Computed values

2H-PbI2 (P-3m1, no. 164) / HSE06 / calculated E_gap 2.93 eV [lab value: band gap = 2.6 eV (300 K)]
tetragonal Rb2K4Co2O5 (P4_2/mnm, no. 136) / HSE06 / calculated E_gap 2.94 eV
Ca2Ta2O7 (P21) / G0W0 with spin-orbit coupling / calculated E_gap 5.63 eV
HgCd4Te5 (R3m) / G0W0 with spin-orbit coupling / calculated E_gap 0.86 eV [lab value: HgCd4Te5 (alloy, F-43m): band gap = 1.05 eV (300 K, optical transmission)]
tetragonal Ga2GeSe (I-42d, no. 122) / r2SCAN+rVV10 / calculated E_gap 0.91 eV
orthorhombic Sr2Mn2O5 (Pbam, no. 55) / HSE06 / calculated E_gap 3.14 eV
tetragonal HoTi2Ga4 (I4/mmm, no. 139) / r2SCAN (remark: 4f levels left out) / calculated E_gap 0.00 eV
CaSiN2 (Cmce) / r2SCAN / calculated E_gap 2.60 eV [lab value: CaSiN2 (orthorhombic, Pbca): optical gap = 4.16 eV (powder, diffuse reflection spectrum)]
hexagonal LaP3O9·3H2O (P-6, no. 174) / HSE06 / calculated E_gap 7.49 eV
hexagonal Ca3(BO3)As (P6_3/mmc, no. 194) / r2SCAN / calculated E_gap 2.85 eV
monoclinic RbAg3Te2 (C2/m, no. 12) / r2SCAN / calculated E_gap 0.64 eV
monoclinic LaIn3S6 (P2_1/m, no. 11) / HSE06 / calculated E_gap 1.92 eV
trigonal Ti9O2N4 (P-3c1, no. 165) / r2SCAN / calculated E_gap 0.00 eV
orthorhombic Pb3O4 (Pbam, no. 55) / GW (G₀W₀@r2SCAN) / calculated E_gap 2.22 eV [lab value: Pb3O4 (P42/mbc): band gap = 2.1 eV (n-type)]
cubic SrSiF6 (Fm-3m, no. 225) / HSE06 / calculated E_gap 9.31 eV
tetragonal ReAlGe (I4mm, no. 107) / HSE06 / calculated E_gap 0.59 eV
triclinic BiMoO4 (P-1, no. 2) / r2SCAN / calculated E_gap 0.98 eV
BaGdPd2P2 (P63/mmc) / r2SCAN / calculated E_gap 0.00 eV
trigonal BiInTe (P3m1, no. 156) / HSE06 with spin-orbit coupling / calculated E_gap 0.00 eV
tetragonal Rh2FeGa (I4/mmm, no. 139) / r2SCAN / calculated E_gap 0.00 eV
cubic InP (F-43m, no. 216) / HSE06 / calculated E_gap 1.42 eV [lab value: band gap = 1.35 eV (cubic (-43m))]
orthorhombic KNa2FeO3 (Pnma, no. 62) / HSE06 / calculated E_gap 4.09 eV
monoclinic RbTe4 (P2_1/c, no. 14) / HSE06 / calculated E_gap 0.95 eV
trigonal ordered K1.5Na0.5RuO4 (P-3m1, no. 164) / r2SCAN / calculated E_gap 1.24 eV
rhombohedral KIrF6 (R-3, no. 148) / r2SCAN / calculated E_gap 0.48 eV
FeSbO2F2 (C2/c) / r2SCAN+U / calculated E_gap 1.59 eV
orthorhombic Sc6SbSe4 (Cmcm, no. 63) / r2SCAN / calculated E_gap 0.00 eV
defect chalcopyrite CdGa2S4 (I-4, no. 82) / HSE06 / calculated E_gap 3.37 eV [lab value: band gap = 3.54 eV (photoconductivity response)]
LiSiBO4 (I-4) / HSE06 / calculated E_gap 8.65 eV
cubic MnGe (P2_13, no. 198) / r2SCAN / calculated E_gap 0.00 eV [lab value: band gap = 0 eV (a metal, no gap)]
cubic Rb2KGaF6 / r2SCAN / calculated E_gap 7.11 eV
rhombohedral Mg5O4(OH)2 (R-3m, no. 166) / HSE06 / calculated E_gap 6.26 eV